* RbC8 (P6/mmm, hexagonal), under biaxial strain of +3% in the (0001) plane: PBEsol N(E) within ~0.2 eV of EF 0.224 states/eV per atom, E_strain 45.43 meV per atom, direction-averaged in-plane stress σip (positive for tension) 17.95 GPa
* CuAu-ordered In0.5Ga0.5P: PBEsol conduction-band effective mass 0.08 m₀; vs observed: In0.5Ga0.5P (alloy, F-43m): electron mass 0.092 m_e (film, optically detected cyclotron resonance)